Sc$_{4}$HfAl$_{2}$(11$\bar{2}$0) surface (R$\bar{3}$m, #166) (t$_{film}$ = 9.6 Å) was studied in HISS, where its DOS near E$_{F}$ (about ±0.2 eV) equals 0.617 states/eV per atom.
Within DFT (PBEsol), a neutral Ir vacancy in Ir2CoAl3 (P4/mmm) (24-atom cell, from the pure elements) is found to have an E$_{f}$ of 2.1 eV.
Within DFT (PBEsol), RbHgF$_{2}$Br (P2$_{1}$/m, #11) is found to have a Debye temperature from elastic constants of 111.7 K.
Within DFT (r2SCAN), Ti$_{8}$Al$_{3}$Ga$_{3}$ (C2/m, #12) is found to have an atomic volume of 16 A^3/atom.
Y$_{4}$Ag$_{2}$InGa (R$\bar{3}$m, #166) was studied in DFT (r2SCAN), where its DOS near E$_{F}$ (about ±0.4 eV) equals 0.646 states/eV per atom.
Within PET-OMat-S (machine-learned potential), HfIrAl$_{2}$ (Cmcm, #63) is found to have an E$_{f}$ of -0.8 eV atom⁻¹.
The (010) surface plane of FeNb$_{2}$O$_{6}$ (iron(II) niobate) (C2/m, #12) (t$_{film}$ = 5.6 Å) was studied in hybrid DFT (HSE06), where its maximum site-projected spin moment equals 3.581 μB.
The (11-20) surface of Ta3AsP2 (P-6m2) (9.9 Å film) was studied in DFT (PBEsol), where its DOS near E$_{F}$ (about ±0.2 eV) equals 0.574 states/eV per atom.
Within DFT (r2SCAN), CaSb(11$\bar{2}$0) surface (R3m, #160) (t$_{film}$ = 4.8 Å) is found to have a γ$_{surf}$ of 0.7 J/m^2.
A neutral Al vacancy (site 3 of 5) in GaAl7N8 (Amm2) (48-atom cell, from the pure elements) was studied in PET-OMat-S (machine-learned potential), where its E$_{f}$ equals 7.4 eV.
GaPSe$_{4}$ (P$\bar{4}$2c, #112) was studied in r2SCAN+D3(BJ)-ATM, where its calculated maximum gap around the Fermi energy equals 1.729 eV and its calculated HOMO-LUMO gap equals 1.729 eV.
The (010) surface of InAl4As3Sb2 (Cm) (6.3 Å film) was studied in BLYP+D3, where its IP equals 4.8 eV.
Pt$_{4}$PdZn$_{5}$(101) surface (P4/mmm, #123) (t$_{film}$ = 11.2 Å) was studied in DFT (PBEsol), where its calculated E$_{g}$ equals 0.0 eV.
A substitutional Sn impurity at the Al site in Nb$_{4}$AlC$_{3}$ MAX phase (dopant: Sn, 25%) was studied in hybrid DFT (HSE06), where its DOS near E$_{F}$ (about ±0.4 eV) equals 0.264 states/eV per atom.
A two-dimensional crystal of CoSb$_{2}$O$_{3}$Br$_{2}$ (P$\bar{1}$, #2) (1L nanosheet) was studied in hybrid DFT (HSE06) (remark: not the ground state), where its net magnetization equals 0.4 μB/atom.
Within hybrid DFT (HSE06), Te substituting for Sc in thortveitite (Sc2Si2O7) (C2/m) (1 in 8) is found to have a calculated maximum gap around the Fermi energy of 1.893 eV, a calculated HOMO-LUMO gap of 1.893 eV, a total magnetization of the cell of 1 μB and a maximum site-projected spin moment of 0.300 μB.
A substitutional F impurity at the O site (site 1 of 3) in MnZn$_{2}$O$_{3}$ (Cc, #9) (1 of 18 replaced) was studied in DFT (r2SCAN), where its energy of substitution equals 0.2 eV.
Y$_{2}$Sn$_{3}$Si (C222$_{1}$, #20) was studied in DFT (PBEsol), where its calculated E$_{g}$ equals 0.0 eV.
Within DFT (r2SCAN), a neutral Sc-on-Mn antisite defect in ScMnRh$_{6}$ (Pmmm, #47) (32-atom simulation cell) is found to have a DOS near E$_{F}$ (about ±0.4 eV) of 0.928 states/eV per atom, an electron spin polarization in an energy window around E$_{F}$ of 4.86 %, a total magnetization of the cell of 3.623 μB and a maximum site-projected spin moment of 3.856 μB.
Within r2SCAN+D3(BJ), La2TiZnBi2O2 (P-4m2) is found to have a DOS near E$_{F}$ (about ±0.4 eV) of 0.585 states/eV per atom.
Within DFT (r2SCAN), VNiSi(100) surface (Pnma, #62) (t$_{film}$ = 8.9 Å) is found to have an electron spin polarization in an energy window around E$_{F}$ of 4.94 % and a maximum site-projected spin moment of 1.915 μB.
Within DFT (r2SCAN), a neutral missing Ga atom in AgGaGeSe$_{4}$ (I$\bar{4}$, #82) (56-atom simulation cell) is found to have a total magnetization of the cell of 1 μB and a maximum site-projected spin moment of 0.272 μB.
Within r2SCAN+D3(BJ)-ATM, the (110) surface of Lu2Zr2O7 (C2/m) (10.9 Å film) is found to have an IP of 6.8 eV.
Within r2SCAN+D3(BJ), La2Y2Sc2O9 (Cm) is found to have a calculated maximum gap around the Fermi energy of 4.170 eV and a calculated HOMO-LUMO gap of 4.170 eV.
Within hybrid DFT (HSE06), SrCuSb (P6$_{3}$/mmc, #194) is found to have an atomic volume of 26 A^3/atom.
Ba$_{4}$Mg$_{4}$As$_{3}$PO$_{2}$ (Amm2, #38) was studied in DFT (r2SCAN), where its hole effective mass m$_{h}$* harmonically averaged over directions equals 0.508 m_e and its energy relative to the composition-weighted average of Ba$_{2}$Mg$_{2}$As$_{2}$O and Ba$_{2}$Mg$_{2}$P$_{2}$O in their I4/mmm forms equals 1.836 meV/atom.
Within hybrid DFT (HSE06), Ti$_{3}$GaO (Cmcm, #63) is found to have a calculated E$_{g}$ of 0.0 eV. Experimentally, Ti3GaO (Cmcm) has a band gap of 0 eV (metallic, no gap).
Within sX-LDA, BaZn$_{2}$Al(11$\bar{2}$0) surface (R3m, #160) (t$_{film}$ = 8.7 Å) is found to have an electron work function of 2.9 eV.
TaOsSb(110) surface (F$\bar{4}$3m, #216) (t$_{film}$ = 13.1 Å) was studied in HSEsol, where its IP equals 4.5 eV.
Mo2Fe (Fmmm) was studied in DFT (PBEsol) (remark: doubtful: the cells may differ in a second way, such as a distortion that only some of them made, so their differences needn't come from the stated change), where its lattice parameter a equals 3.527 Å, its b equals 3.951 Å, its c-axis length equals 11.65 Å, its mass per unit volume equals 10.14 g/cm^3, its ⟨d$_{NN}$⟩ equals 2.497 Å and its average distance d$_{avg}$ from Mo to the 8 nearest atoms equals 2.611 Å.
Within DFT (PBEsol), Ti$_{3}$Mo$_{2}$Pt (P4/mmm, #123) is found to have a stiffness matrix element C33 of 307.9 GPa, a stiffness matrix element C44 of 32.91 GPa, a ν$_{H}$ of 0.397, a v$_{L}$ (polycrystal) of 5.142 km s⁻¹, a polycrystalline shear wave velocity of 2.121 km s⁻¹ and a Debye temperature from elastic constants of 288.0 K.
Mg2ScWO6 (R3) was studied in r2SCAN+D3(BJ)-ATM+SOC, where its DOS near E$_{F}$ (about ±0.4 eV) equals 0.480 states/eV per atom.